Crystal; Symmetry; Functional; Result; measured
rhombohedral Zn₂Be₂MgS₅; R3m; GGA-PBEsol; static permittivity 8.2; -
monoclinic BiScO₃; Cc; r²SCAN; volume 13.8 Å³/atom; BiScO3 (C2): volume = 13.73 Å³/atom (diffraction)
trigonal Cd₄Mg₂SeTe₅; P3m1; GGA-PBEsol; calculated band gap 0.61 eV; -
Na2TaBiO6; R3; HSE; calculated band gap 2.92 eV; -